AlGaF6 [R-3], neutral interstitial gallium, 32-atom cell / r²SCAN (remark: doubtful) / net spin moment of the cell 0.290 μB / largest spin moment on one atom 0.029 μB
hcp Tb (0001) surface, 5.6 Å film / GGA-PBEsol / mean distance to the nearest neighbour 3.308 Å / distance between the film's outermost nuclei 2.633 Å / shortest distance between two atoms 3.308 Å
VSiC2 (11-20) surface [P3m1], 6.3 Å film / GGA-PBE / mean distance to the nearest neighbour 1.851 Å / distance between the film's outermost nuclei 4.839 Å / shortest distance between two atoms 1.795 Å
Li4AlGa3C4 [P-43m] / GGA-PBEsol (remark: doubtful) / mean electronic relative permittivity 8.388 / long-wavelength refractive index (mean over directions) 2.896
Ga3AsSb2 (11-20) surface [P3m1], 4.2 Å film / GGA-PBEsol / ionization energy 4.96 eV
Al, (001)-cut slab, about 10 Å thick, with Ni for the outermost Al / GGA-PBEsol / work function 4.56 eV
HfZrSnS6 [P3m1] / PBE+D3(BJ) / lattice constant a 3.632 Å / lattice constant c 17.28 Å
MgZnGeO4 [C2/m], N substituting for O (site 1 of 3), 6.25% N / optB88-vdW / net spin moment of the cell 1 μB / largest spin moment on one atom 0.495 μB
KNaMg2F6 [P4/mmm], cesium substitutional on potassium, 1 in 4 / PBE+D4 / substitution energy 0.59 eV
KFe2As2 [I4/mmm] / GGA-PBE / volume 19.9 Å³/atom
SnGe4S7Se3, 2D sheet / GGA-PBE (remark: doubtful: it includes the strain energy of another functional's geometry) / energy of mixing from Sn5S7Se3 and Ge5S7Se3 as such sheets 12.52 meV/atom
MgO [P4/mmm] / rev-vdW-DF2 / density 2.084 g/cm³ / mean distance to the nearest neighbour 1.992 Å / mean distance from Mg to its 4 nearest neighbours 1.992 Å; vs experiment: MgO (periclase, cubic, Fm-3m): density = 3.6 g/cm³
CdZn3O4 [R3m] / LDA (remark: doubtful: it includes the strain energy of another functional's geometry) / formation energy -1.44 eV/atom
Zn5S4Se [Cm], aluminum substitutional on zinc (site 4 of 5), 1 in 15 / r²SCAN / calculated widest gap near the Fermi level 2.441 eV / calculated gap between filled and empty levels 0.000 eV
Mo [Im-3m] / LDA (VWN) / density of states within about 0.2 eV of the Fermi level 0.629 states/eV per atom / mean Fermi velocity 7.909 10⁵ m/s
HfSiO4 [I41md] / r²SCAN / formation energy -3.23 eV/atom; vs experiment: HfSiO4 (I41/amd): formation enthalpy = -2050 kJ/mol (powder, 298 K, drop solution calorimetry)
TaSnS3Se [Pm], gallium substitutional on tin, 1 in 4 / vdW-DF-C09 (remark: doubtful: it includes the strain energy of another functional's geometry) / substitution energy -0.17 eV
2H-WTe2, 2D sheet, 3 layers / PBE0@PBE / ionization energy 5.14 eV
LiOsO3 (11-20) surface [R-3c], 7.6 Å film / r²SCAN / work function 5.24 eV
TaRu2Al [P4/mmm], (110) surface, 6.5 Å film / r²SCAN (remark: doubtful: it includes the strain energy of another functional's geometry) / surface energy 2.62 J/m2
Bi2Sb2Se3Te3 [C2/m] / GGA-PBEsol (remark: without LO-TO splitting) / highest zone-center phonon frequency 173 cm-1
GaAlP2 [R3m], (11-20) surface, 5.8 Å film / RPBE / surface energy 0.80 J/m2
Bi2Se3O10 [C2/c], neutral oxygen vacancy (site 2 of 5), 30-atom cell, from the pure elements / GGA-PBE / formation energy 0.60 eV
NaMo3Se3 (0001) surface [P63/m], 6.8 Å film / vdW-DF-cx (remark: doubtful: it includes the strain energy of another functional's geometry) / surface energy 1.19 J/m2
Cd3InGaGeO8 [Cm] / MACE-MPA-0 (machine-learned potential) / formation energy -1.48 eV/atom
baddeleyite-type NbNO (001) surface [P21/c], 10.3 Å film / GGA-PBE / electron affinity 5.17 eV
KLaTi2O6 [I-42m], (100) surface, 11.1 Å film / LDA / electron affinity 3.99 eV
PdNiGe2, (100) film, about 9 Å thick (on the ordered crystal's own axes), with Ir for the outermost Ni / r²SCAN / density of states within about 0.2 eV of the Fermi level 0.460 states/eV per atom
Bi2Te3 [R-3m], 2D sheet, 3 layers / HSE06@PBE / calculated band gap 0.72 eV; vs experiment: Bi2Te3 (R-3m): band gap = 0.1 eV (film, 2 layers, Scanning tunnelling spectroscopy)
Ge2CO2 [I-4m2] / PBE+D3(BJ) / lattice constant a 3.131 Å / lattice constant c 12.41 Å / density 5.168 g/cm³ / mean distance to the nearest neighbour 1.846 Å / mean distance from Ge to its 4 nearest neighbours 1.882 Å
VWN2 [Pmm2] / GGA-PBEsol / density of states within about 0.4 eV of the Fermi level 0.441 states/eV per atom
HfZrO4 [Pc], neutral oxygen vacancy (site 4 of 4), 24-atom cell, from the pure elements / vdW-DF-C09 (remark: doubtful: it includes the strain energy of another functional's geometry) / formation energy 6.50 eV